Benchmark for BTe3O3F15 (P63/m)

### Lattice constant a
| source | value | notes |
|---|---|---|
| lab | 9.218 Å | diffraction |
| HSE06+D3 | 9.166 Å | calculated |

### Lattice constant c
| source | value | notes |
|---|---|---|
| lab | 9.207 Å | diffraction |
| HSE06+D3 | 9.033 Å | calculated |

### Volume
| source | value | notes |
|---|---|---|
| lab | 15.40 Å³/atom | diffraction |
| r²SCAN+rVV10 | 13.73 Å³/atom | calculated |
| r²SCAN+D3(BJ) | 14.13 Å³/atom | calculated |
| rVV10 | 14.42 Å³/atom | calculated |
| HSE06+D3 | 14.94 Å³/atom | calculated |
| PET-OMAD-S+D3(BJ) (machine-learned potential) | 15.25 Å³/atom | calculated |